Calculated properties

strontium nickelate (space group P63mc), -1.5% (11-20) biaxial strain
functional: DFT-PBEsol
volume: 11.6 Å³/atom

Ag4As2Mg (space group R-3m)
functional: PET-OMat-S (machine-learned potential)
volume: 18.8 Å³/atom

B4Co3Fe4Pd (space group Amm2)
functional: rSCAN
net magnetization: 1.14 μ_B/atom

BaSr2O3 (space group Immm), Imm2 order
functional: MACE-MPA-0 (machine-learned potential)
ΔE vs. Immm order: 0.000 meV per atom

potassium hexafluororuthenate(V) (space group R-3)
functional: DFT-HSE06
computed bandgap: 3.63 eV

CuMo2O8Zn (space group P-1), pressure: 4 GPa
functional: DFT-r2SCAN
largest on-site spin moment: 0.651 μB

BeFeSi (space group I4mm)
functional: DFT-HSE06
computed bandgap: 1.45 eV

Co4Ga5Rh (space group P4/mmm), -1% [001] uniaxial strain
functional: DFT-r2SCAN
remark: doubtful
volume: 12.0 Å³/atom

AlTi2W (space group P4/mmm)
functional: PET-MAD-S 1.6 (machine-learned potential)
elastic stiffness c44: 71.97 GPa
Poisson's ratio (Voigt–Reuss–Hill average): 0.314
isotropic aggregate VP: 5.263 km/s
polycrystalline transverse sound velocity: 2.741 km/s
elastic-constant Debye temperature TD: 361.9 K

CrN4Ta2Ti (space group R3m)
functional: PET-OMat-S (machine-learned potential)
elastic stiffness c44: 134.1 GPa
Poisson's ratio (Voigt–Reuss–Hill average): 0.325
isotropic aggregate VP: 5.861 km/s
polycrystalline transverse sound velocity: 2.987 km/s
elastic-constant Debye temperature TD: 462.6 K

CdMgMn4S2Se4 (space group P1)
functional: DFT-PBEsol
remark: not the ground state
computed bandgap: 0.19 eV

Ca2Ir4ZnGe3 (space group P-4m2)
functional: PET-OMAD-S (machine-learned potential)
volume: 17.6 Å³/atom

Hf5RhRu4 (space group P4/mmm), (001) plane strained biaxially by +2%, remaining dimensions unchanged
functional: DFT-PBEsol
remark: doubtful
average DOS within approximately ±0.2 eV of the Fermi level: 0.399 states/eV per atom

Al5RhZr (space group P4/mmm), -1.6% (100) biaxial strain
functional: vdW-DF3-opt2
volume: 16.6 Å³/atom

ZrNbC2 (space group P-6m2), at 5 GPa
functional: DFT-PBEsol
average DOS within approximately ±0.2 eV of the Fermi level: 0.487 states/eV per atom
⟨vF⟩: 4.614 10⁵ m/s

Mn2CoPd9 (space group P4/mmm)
functional: PBEsol+SOC
net magnetization: 1.01 μ_B/atom

Ga5AlN3P3 (space group P3m1)
functional: PET-MAD-S 1.6 (machine-learned potential)
G_VRH: 64.52 GPa
Hill Young's modulus EH: 163.7 GPa
elastic stiffness c11: 198.4 GPa
elastic stiffness c12: 70.81 GPa
elastic stiffness c13: 66.12 GPa
elastic stiffness c33: 262.4 GPa

C2I6La6Si (space group C2/m), using the Y6SiC2I6 cell parameters
functional: rev-vdW-DF2
computed bandgap: 0.00 eV

C5NbTa4 (space group I4/m)
functional: SevenNet-l3i5 (machine-learned potential)
remark: without LO-TO splitting
maximum zone-center phonon frequency (no LO-TO splitting): 607 1/cm

O6Pt3Re (space group Cmmm)
functional: DFT-PBEsol
lowest zone-center optical phonon frequency (negative if imaginary): 111.9 1/cm

Ruddlesden–Popper O7Sr3Ti2, -4.5% (110) biaxial strain
functional: DFT-HSE06
computed Eg^dir: 3.535 eV

CrGa (space group P4/nmm)
functional: DFT-r2SCAN
average DOS within approximately ±0.2 eV of the Fermi level: 0.454 states/eV per atom
⟨vF⟩: 3.932 10⁵ m/s
G_VRH: 88.38 GPa
Hill Young's modulus EH: 226.1 GPa
elastic stiffness c11: 285.2 GPa
elastic stiffness c12: 115.1 GPa

OPbSe2Si (space group P212121)
functional: DFT-HSE06
computed bandgap: 2.36 eV

Au2CuIn (space group I-4m2)
functional: r2SCAN-L
average DOS within approximately ±0.2 eV of the Fermi level: 0.293 states/eV per atom
⟨vF⟩: 10.74 10⁵ m/s

CoFe (space group R-3m)
functional: MEAM (force field)
volume: 11.6 Å³/atom
observed: CoFe (Pm-3m): volume 11.66 Å³/atom (diffraction)

CdCsLaTe3 (space group Cmcm)
functional: B3LYP
computed Eg^dir: 2.859 eV

Bi2SSe2 (space group R3m)
functional: r2SCAN+D3(BJ)
elastic stiffness c33: 36.75 GPa
elastic stiffness c44: 18.72 GPa
Poisson's ratio (Voigt–Reuss–Hill average): 0.248

AuCu7Pt (space group Imm2), +2.4% (100) biaxial strain
functional: DFT-r2SCAN
unit-cell edge length a: 2.662 Å
unit cell dimension b: 8.091 Å
unit-cell edge length c: 10.89 Å
density ρ: 11.85 g cm⁻³
average nearest-neighbor distance: 2.562 Å
minimum first-shell distance around Au: 2.662 Å

manganese(III) fluoride (space group C2/c), 90° spin spiral
functional: WC
net magnetization: 0.00 μ_B/atom

ScAl5B2N8 (space group P3m1)
functional: DFT-PBEsol
computed bandgap: 2.20 eV

Co3NiZr2 (space group R-3m)
functional: DFT (LDA)
average DOS within approximately ±0.2 eV of the Fermi level: 1.256 states/eV per atom

NbSnS2Se2 (space group R3m), at 3 GPa
functional: r2SCAN+rVV10
average DOS within approximately ±0.2 eV of the Fermi level: 0.637 states/eV per atom